* L12 Pt3Zn (space group Pm-3m): r²SCAN electron-phonon mass enhancement parameter λ 0.566, electron MFP at 300 K 5.442 nm
* Sn4Sb3As (space group Pm-3m, #221): SCAN (remark: doubtful) mean density of states in a window of roughly ±0.4 eV centred on EF 0.430 states/eV per atom
* gold (space group I4/mmm, #139): PBEsol in-plane ρ0 × λ (⊥ c) 8.350 10⁻¹⁶ Ω m², c-axis resistivity–mean free path product 8.504 10⁻¹⁶ Ω m²
* CdZnS2 (space group P-4m2, #115), (001) plane strained biaxially by +1.2%: RPBE frequency of the lowest Γ-point optical mode (negative values denote imaginary frequencies) 70.55 cm^-1
* rock-salt lead selenide, +2.4% uniaxial strain parallel to [001]: HSE06 computed band gap Eg 0.78 eV; vs expt.: unstrained PbSe (Fm-3m): band gap 0.27 eV (powder, diffuse reflectance)
* Ga2AsN (space group P-4m2): PET-OMAD-S (machine-learned potential) (remark: without LO-TO splitting) highest phonon wavenumber at q = 0 (without LO–TO splitting) 470 cm^-1
* zinc-blende aluminum arsenide (space group F-43m, #216), -0.8% uniaxial strain parallel to [001]: HSE06@PBE computed lowest direct band-gap energy E_dir 2.759 eV; vs expt.: unstrained AlAs (zinc blende, F-43m): smallest direct gap 3.03 eV (300 K)
* TaNbC (space group P3m1, #156): r²SCAN ΘD (elastic) 469.1 K
* TiAl3-type TaGa3: WC (remark: doubtful) ⟨vF⟩ 3.744 10⁵ m/s
* calcium metasilicate (space group R-3c, #167), same cell size and shape as CaCO3: HSE06@PBE computed band gap Eg 5.56 eV
* ZrOS (space group P213): LDA electron effective mass m* 0.83 m₀
* CoAl (space group P4/mmm), on the lattice of TaAl: r²SCAN mean density of states in a window of roughly ±0.2 eV centred on EF 0.371 states/eV per atom, ⟨vF⟩ 6.036 10⁵ m/s, spin polarisation of the electronic states near the Fermi level -4.61 %, highest spin moment of any atom 1.885 μB
* L21 TiPd2Al: PBEsol ρ_calc 8.101 g cm⁻³, mean nearest-neighbour distance 2.675 Å, unit cell dimension a 6.179 Å, Ti-site bond length averaged over the 8 nearest neighbours 2.675 Å
* Ti2HfCN2 (space group I4/mmm, #139): PET-OMAD-S (machine-learned potential) bulk modulus K 256 GPa
* tetragonal SiS2 (space group I-42d), on the lattice of GeS2: HSE06@PBE computed lowest direct band-gap energy E_dir 4.335 eV
* Ba2CaN2 (space group I4/mmm, #139): r²SCAN computed band gap Eg 0.00 eV
* zinc-blende indium phosphide (space group F-43m, #216), uniaxial [001] strain of -2.25%, laterally clamped: PBE+D3 electron effective mass m* 0.06 m₀; vs expt.: unstrained InP (zincblende, F-43m): electron mass 0.077 m_e (300 K)
* Ca2Bi (space group I4/mmm, #139): LDA mean atomic volume 30.7 A^3/atom; vs expt.: volume 30.71 Å³/atom (diffraction)
* KYS2 (space group R-3m, #166): MACE-MPA-0 (machine-learned potential) mean atomic volume 26.3 A^3/atom; vs expt.: volume 25.54 Å³/atom (293 K, diffraction)
* antifluorite sodium oxide: WC electron effective mass m* 0.32 m₀
* ScAg2Ga (space group Fm-3m): r²SCAN mean atomic volume 17.5 A^3/atom
* rock-salt potassium bromide (space group Fm-3m, #225): PBE mean atomic volume 37.8 A^3/atom; vs expt.: volume 35.94 Å³/atom (diffraction)
* rock-salt LiCl (space group Fm-3m): GW (G0W0@PBE) computed lowest direct band-gap energy E_dir 8.973 eV; vs expt.: band gap 9.4 eV (NaCl structure)
* Ti3CN (space group R3m): PET-OMat-S (machine-learned potential) (remark: doubtful: the cell is unstable against strain in DFT) Voigt–Reuss–Hill shear modulus 79.49 GPa, VRH Young's modulus 206.3 GPa, elastic tensor component C11 370.8 GPa, elastic tensor component C12 84.69 GPa, elastic tensor component C13 77.81 GPa, elastic tensor component C33 310.4 GPa